Simulation summary

* Mo1 S2 Se2 Ta1 (#10), 2D sheet, 3-layer: DFT-LDA calculated bandgap 0.0 eV
* Hf3 O4 Ti1 Zr4 (#156): GGA-PBEsol transverse elastic wave velocity in the polycrystal 3.234 km s⁻¹, Debye temperature from elastic constants 434.5 K
* PbBiO2Cl (Cmcm), (110) surface, 15.3 Å film: HSEsol calculated bandgap 3.2 eV [experiment: PbBiO2Cl (Cmcm): optical gap 2.45 eV (at an unstated temperature, by diffuse reflectance, on a powder)]
* Ca1 O12 Sr3 Zr4 (#6): DD-r2SCANH optical transition energy (median) 11.07 eV
* Cd6 O1 S5 (#146): r²SCAN calculated bandgap 1.0 eV
* HoOH (F-43m), N substituting for O, 25% N: WC net spin magnetization integrated over the cell 17 μB, maximum local spin moment 3.940 μB
* Ta4 W3 (#8): HSEsol calculated bandgap 0.0 eV
* Re1 Se4 W1 (#59), 2D sheet, 1 layer thick: DFT-LDA (remark: doubtful: it includes the strain energy of another functional's geometry) formation energy from the elements -0.2 eV atom⁻¹
* Ti4IrRh (P4/mmm), (101) surface, 8.7 Å film: HSE (remark: doubtful: it includes the strain energy of another functional's geometry) γ_surf 2.6 J/m^2
* Cd1 S1 Se1 Zn1 (#6), (010) face, 18.1 Å thick film: HSE calculated min. direct gap 2.462 eV [experiment: Cd0.5Zn0.5S0.5Se0.5 (wurtzite, P63mc): band gap 2.45 eV (film, 300 K, optical transmission)]
* C1 Mo1 Ti1 (#109), Mo-site vanadium, substituted fraction x = 1/10: GGA-PBEsol energy of substitution -0.4 eV
* Ag2 Hf1 Rb2 S4 (#21): HSE calculated largest energy gap near the Fermi level 2.775 eV, calculated occupied-unoccupied gap 2.775 eV